Computed values

When W₂ZrS₅Se (space group No. 8) ((001) plane strained biaxially by +2.25%) is calculated with rVV10 (remark: doubtful), the energy relative to the unstrained cell is 6.946 meV/atom. When ordered GaP₀.₄As₀.₆ (space group No. 44) is calculated with hybrid DFT (HSE06), the calculated smallest direct gap is 1.931 eV. In experiments on GaP0.4As0.6 (alloy, F-43m), the band gap is 1.91 eV (300 K).